Simulation summary

## Pd₃Si₅Ta [Imm2, no. 44], cell parameters taken from TaNi₃Si₅
r²SCAN results
average DOS within approximately ±0.2 eV of the Fermi level: 0.445 states/eV per atom

## MoN₃WZr [Imm2, no. 44]
N12 results
average DOS within approximately ±0.2 eV of the Fermi level: 0.512 states/eV per atom

## PtS₂Te₂V [P2/m, no. 10]
rev-vdW-DF2 results
average DOS within approximately ±0.2 eV of the Fermi level: 0.471 states/eV per atom
spin polarization ratio near the Fermi energy: 43.07 %
maximum site-projected spin moment: 1.400 μ_B

## MgPd5Al4 [P4/mmm]
LDA results
average DOS within approximately ±0.2 eV of the Fermi level: 0.334 states/eV per atom

## Mn₃Pt [Pm3̄n, no. 223], spin-parallel state
TM results
average DOS within approximately ±0.2 eV of the Fermi level: 1.728 states/eV per atom
spin polarization ratio near the Fermi energy: 44.33 %
maximum site-projected spin moment: 1.410 μ_B
observed: Mn3Pt (Pm-3m): ordered moment 3 μB (for Mn, 77 K, neutron powder diffraction)

## CoFeZn [P6₃/mmc, no. 194]
TM results
average DOS within approximately ±0.2 eV of the Fermi level: 0.880 states/eV per atom
spin polarization ratio near the Fermi energy: -57.94 %
maximum site-projected spin moment: 2.598 μ_B

## AsBi₂PSc₄ [P2/m, no. 10]
LDA results
average DOS within approximately ±0.2 eV of the Fermi level: 0.275 states/eV per atom

## FeSi-type AlPt, -2.4% uniaxial strain parallel to [001]
r²SCAN results
average DOS within approximately ±0.2 eV of the Fermi level: 0.183 states/eV per atom
E(ε) − E(0): 6.509 meV per atom
uniaxial stress (+ tensile, − compressive): -6.018 GPa

## Fe₇Ge [Fm3̄m, no. 225], cell parameters taken from Ni₇Ge
SCAN+rVV10 results
average DOS within approximately ±0.2 eV of the Fermi level: 0.725 states/eV per atom
spin polarization ratio near the Fermi energy: -50.45 %
maximum site-projected spin moment: 2.671 μ_B

## CoGa₅U [P4/mmm, no. 123], (001)-plane biaxial strain: +0.5%
r2SCAN+rVV10+SOC results
average DOS within approximately ±0.2 eV of the Fermi level: 0.639 states/eV per atom
E(ε) − E(0): 0.603 meV per atom
⟨σ_∥⟩ (tension positive): 1.132 GPa

## Ga₂HfNi [Cmcm, no. 63]
r²SCAN results
average DOS within approximately ±0.2 eV of the Fermi level: 0.422 states/eV per atom

## Se₄Ta₂Te₂Zr [P3m1, no. 156], cell parameters taken from ZrPt₂Se₄Te₂
r2SCAN+rVV10 results
average DOS within approximately ±0.2 eV of the Fermi level: 0.636 states/eV per atom

## AgAu₃Pb [C2/c, no. 15]
HSE results
remark: doubtful
average DOS within approximately ±0.2 eV of the Fermi level: 0.244 states/eV per atom

## HfPo [F4̄3m, no. 216]
OFR2 results
average DOS within approximately ±0.2 eV of the Fermi level: 1.946 states/eV per atom
energy relative to the NiAs-type phase: 835.6 meV per atom

## B₃CFeMn₃ [Pm, no. 6], (001)-plane biaxial strain: +0.8%
TASK results
average DOS within approximately ±0.2 eV of the Fermi level: 0.335 states/eV per atom
spin polarization ratio near the Fermi energy: 14.70 %
maximum site-projected spin moment: 2.795 μ_B

## Ti2Ta2Nb2C3 [C2/m], +1.5% uniaxial strain along [100]
GGA-PBEsol results
average DOS within approximately ±0.2 eV of the Fermi level: 0.556 states/eV per atom
E(ε) − E(0): 1.209 meV per atom
uniaxial stress (+ tensile, − compressive): 1.732 GPa

## VTaCTe2 [P3m1], on the lattice of VTaCSe2
r2SCAN+D3(BJ) results
average DOS within approximately ±0.2 eV of the Fermi level: 0.324 states/eV per atom

## TaW2 [Fd-3m]
optB88-vdW results
average DOS within approximately ±0.2 eV of the Fermi level: 0.957 states/eV per atom

## Co₃Pt₂W₃ [Pmm2, no. 25]
LDA results
average DOS within approximately ±0.2 eV of the Fermi level: 1.184 states/eV per atom
spin polarization ratio near the Fermi energy: -30.52 %
maximum site-projected spin moment: 1.433 μ_B

## GeIrTi [P6̄m2, no. 187]
GGA-PBEsol results
average DOS within approximately ±0.2 eV of the Fermi level: 0.652 states/eV per atom
average band velocity magnitude at E_F: 4.324 10⁵ m/s
G_Hill: 84.61 GPa
modulus of elasticity (Hill average): 224.1 GPa
ΔE (vs. Pnma phase): 6.96 meV per atom
Poisson's ratio (Voigt–Reuss–Hill average): 0.324

## CoMo₇ [R3̄m, no. 166]
r²SCAN results
remark: not the ground state
average DOS within approximately ±0.2 eV of the Fermi level: 0.683 states/eV per atom
spin polarization ratio near the Fermi energy: 25.39 %
G_Hill: 110.1 GPa
modulus of elasticity (Hill average): 288.7 GPa
C11: 402.7 GPa
C12: 183.3 GPa

## BaFe₄P₄Y [P4/mmm, no. 123], at p = 3 GPa
GGA-PBEsol results
average DOS within approximately ±0.2 eV of the Fermi level: 0.641 states/eV per atom
G_Hill: 93.24 GPa
modulus of elasticity (Hill average): 227.6 GPa
C11: 300.1 GPa
C12: 96.06 GPa
C13: 80.58 GPa

## epsilon-Cu₃Sn [Pmmn, no. 59], +1.2% uniaxial strain parallel to [010]
WC results
average DOS within approximately ±0.2 eV of the Fermi level: 0.261 states/eV per atom

## CsCl-type ruthenium aluminide, (110)-plane biaxial strain: +1.6%
LDA results
average DOS within approximately ±0.2 eV of the Fermi level: 0.774 states/eV per atom
average band velocity magnitude at E_F: 5.671 10⁵ m/s
E(ε) − E(0): 8.761 meV per atom
⟨σ_∥⟩ (tension positive): 6.627 GPa